Calculated properties

| compound | space group | system | experiment | method | result |
|---|---|---|---|---|---|
| Au2 Li1 Si1 | #62 | (201) surface plane | - | r2SCAN | WF 4.51 eV |
| O13 Sc2 Zr5 | #146 | - | - | r2SCAN | atomic volume 11.5 Å3/atom |
| Ag1 Cu1 Ge1 Hg1 Te4 | #82 | - | - | r2SCAN | calculated energy gap 0.00 eV |
| Ag2 O7 P2 | #12 | - | - | HSE06 | calculated smallest direct band-gap energy Eg,dir 2.11 eV |
| Ca1 Ge1 O5 Ti1 | #15 | - | - | HSE06 (on a learned potential's structures, which DFT didn't relax again where its forces were small, with any size correction from that potential's own relaxations, and in HSE06's lattice) | HSE06 migration barrier of interstitial Cu along the lowest-energy path 0.934 eV |
| NbSe2 | P-6m2 | - | volume = 21.56 Å³/atom (diffraction) | r2SCAN+D4 | atomic volume 22.7 Å3/atom |
| O16 Pt1 Zn15 | #8 | (010) surface plane | - | r2SCAN | E_surf 0.93 J/m² |
| Ag5 Pd3 | #65 | - | - | r2SCAN | E_f -0.07 eV per atom |